DFT results

rVV10 predicts that TaPt2 (space group Immm) has a volume of 16.7 Å³ per atom. Measurements on TaPt2 (Cmcm) find a volume of 15.90 Å³/atom (diffraction).